{"formula": "beta-Ga2Se3", "sg": "Cc", "experiment": "bulk modulus = 51 GPa (powder, high-pressure X-ray diffraction)", "xc": "r2SCAN", "bulk modulus [GPa]": 34}
{"formula": "Sc3S", "sg": "Cmcm", "xc": "r2SCAN", "bulk modulus [GPa]": 75}
{"formula": "La2SeF2Cl2", "sg": "R-3m", "xc": "HSE06+D3(BJ)", "bulk modulus [GPa]": 49}
{"formula": "Tl2Ag2SeTe", "sg": "P-6m2", "xc": "MACE-MPA-0 (machine-learned potential)", "bulk modulus [GPa]": 30}
{"formula": "Mg2HgO3", "sg": "P-6m2", "xc": "MACE-MPA-0 (machine-learned potential)", "bulk modulus [GPa]": 94}
{"formula": "HfPd2P2", "sg": "P-3m1", "xc": "PBEsol", "bulk modulus [GPa]": 167}
{"formula": "YScSb2O8", "sg": "I-4m2", "xc": "PBEsol", "bulk modulus [GPa]": 137}
{"formula": "MgPbTi2O6", "sg": "Pmm2", "xc": "PBEsol", "bulk modulus [GPa]": 65}